Computed values

Compound & Symmetry & Case & measured & Method & Calculated min. direct gap [eV] \\
\hline
beta-GaSe & - & - & smallest direct gap 1.97 eV (powder, diffuse reflectance) & HSE06@PBE & 1.596 \\
ZrCl4 & P2/c & -4.5% uniaxial strain along [010], other dimensions held & - & DFT (r2SCAN) & 3.898 \\